According to vdW-DF-cx, a rhombohedral La4N2O(11-20) slab (space group #166) (5.4 Å film) (remark: doubtful: it includes the strain energy of another functional's geometry) has an E_surf of 1.44 J/m². At the vdW-DF3-opt1 level, the (001) surface of MoNi2 (space group I4/mmm) (5.4 Å film) shows a work function Φ of 4.35 eV. According to PBEsol, orthorhombic AuS4V2 (space group #44) has an average DOS within approximately ±0.2 eV of the Fermi level of 0.672 states/eV per atom. According to r2SCAN, a neutral V_Zr center (next to 2 La and 10 Zr) in tetragonal LaZr8 (space group #139) (27-atom cell) has an average outward relaxation of the first-neighbor shell around the defect of -0.016 Å and a displacement d_max of the most displaced host atom of 0.555 Å. At the LDA level, an orthorhombic CdHg2STe2(1 0 0) slab (space group #36) (13.3 Å film) shows a computed lowest direct bandgap of 0.772 eV. According to PBEsol, a trigonal Ga2LaNi2Sc(10-10) slab (space group #164) (3.7 Å film) has an average DOS within approximately ±0.2 eV of the Fermi level of 0.967 states/eV per atom. At the LDA level, an orthorhombic SbTi5(1 0 0) slab (space group #65) (12.0 Å film) shows a work function Φ of 3.90 eV. At the HSE06 level, the (100) surface of La3Pt3Ni (space group Imm2) (4.0 Å film) shows a computed bandgap energy of 0.00 eV. According to r2SCAN, a tetragonal Ga2GeS(1 1 0) slab (space group #122) (15.8 Å film) has a computed lowest direct bandgap of 1.280 eV. According to HSE06, monoclinic GaNi2Sc2Si (space group #12) has a computed bandgap energy of 0.00 eV. At the PBEsol level, a cubic HfIrMnRh(1 1 0) slab (space group #216) (8.9 Å film) shows a magnetic moment per atom of 1.07 μB per atom. According to PET-MAD-S 1.6 (machine-learned potential), a monoclinic F3In2(0 1 0) slab (space group #12) (6.5 Å film) has an E_surf of 0.34 J/m². According to r2SCAN, orthorhombic B6Ge2Ir6Sn (space group #69) has an average DOS within approximately ±0.4 eV of the Fermi level of 0.340 states/eV per atom and a mixing energy relative to Ir2GeB2 and Ir2SnB2 in the I4/mmm structure of 10.24 meV atom⁻¹. According to HSE06+D3(BJ), an Ir_In center (site 2 of 2) in ε-indium monoselenide (space group #187) (1 in 16) (remark: doubtful: it includes the strain energy of another functional's geometry) has a ΔE_sub of 3.28 eV. At the SCAN+rVV10 level, a Mn_Co center in cubic CoRhSnZn (space group #216) (25% Mn) (remark: doubtful) shows a net μ_spin per cell of 8.301 μB. At the r2SCAN level, Sn substituting for Si (site 2 of 2) in HfSiC2 (space group P63mc) (1 in 12) shows an a-axis lattice constant of 3.321 Å, a c of 22.25 Å, an avg. dopant–NN distance (4 neighbors) of 2.219 Å and a relative change in volume per atom of 1.669 %. According to HSE06, cubic CdF6NiRb2 (space group #225) (remark: not the ground state) has a magnetic moment per atom of 0.20 μB per atom. According to SevenNet-0 (machine-learned potential), a neutral Rb vacancy in Rb2KOCl (space group Cmcm) (30-atom cell, from the pure elements) has a formation energy E_f of 1.51 eV. According to HSE12, a Ni_Pd center (site 1 of 2) in cubic AlPd4 (space group #198) (3.12% Ni) has an average DOS within approximately ±0.4 eV of the Fermi level of 0.280 states/eV per atom. At the PBEsol level, an orthorhombic CrS3Th(1 0 0) slab (space group #62) (7.1 Å film) (remark: not the ground state) shows an ionisation energy of 4.40 eV. At the r2SCAN level, hexagonal Be2Hf (space group #191) shows an average DOS within approximately ±0.2 eV of the Fermi level of 0.487 states/eV per atom and a Fermi-surface average of vF of 5.578 10⁵ m/s. According to r²SCAN+rVV10, tavorite-type CoFLiO4S has a highest spin magnetic moment among all atomic sites of 2.664 μB. According to HSE06, a tetragonal ordered In0.25Ga0.75N(1 0 0) slab (space group #121) (6.9 Å film) has a computed bandgap energy of 0.86 eV. Measurements on In0.25Ga0.75N (alloy, wurtzite, P63mc) find a band gap of 2.71 eV (film, spectroscopic ellipsometry). According to r2SCAN, Hg substituting for In (site 1 of 2) in In3AlP2As2 (space group Amm2) (8.33% Hg) has an a-axis lattice constant of 4.131 Å, a b lattice parameter of 8.353 Å, a c of 11.85 Å, an avg. dopant–NN distance (4 neighbors) of 2.593 Å and a relative change in volume per atom of -0.197 %. At the r²SCAN0 level, a Be_Sn center in orthorhombic cadmium stannate (1 in 4) (remark: doubtful) shows a computed largest energy gap near the Fermi level of 2.205 eV. At the PET-OMAD-S (machine-learned potential) level, rhombohedral ordered Hf0.125Zr0.375Ti0.5N (space group #160) shows a formation energy from the elements of -1.93 eV atom⁻¹. According to r2SCAN, the (001) surface of Fe2Ir (space group C2/m) (17.5 Å film) has a mean nearest-neighbour (NN) spacing of 2.513 Å, a film thickness measured between the outermost atomic centers of 15.86 Å and a smallest interatomic separation of 2.477 Å. According to r²SCAN+D3(BJ), trigonal AlGaIn4N6 (space group #143) has a computed largest energy gap near the Fermi level of 0.790 eV and a computed HOMO-LUMO gap of 0.790 eV. At the rev-vdW-DF2 level, the (111) surface of Ba2MgH6 (space group Fm-3m) (18.4 Å film) shows an ionisation energy of 3.94 eV. At the PBEsol level, a tetragonal As2HfMn4(1 0 0) slab (space group #136) (3.5 Å film) (remark: doubtful) shows a magnetic moment per atom of 0.38 μB per atom. At the LDA level, a (110) film of K2CuO2 (about 11 Å thick (on the ordered crystal's own axes), with Hg for the outermost Cu) shows an average DOS within approximately ±0.2 eV of the Fermi level of 0.489 states/eV per atom, a spin polarization around the Fermi energy of -97.18 % and a highest spin magnetic moment among all atomic sites of 0.323 μB. At the PBEsol level, a monoclinic C3Nb2V2(1 1 0) slab (space group #12) (8.7 Å film) shows a work function Φ of 3.24 eV.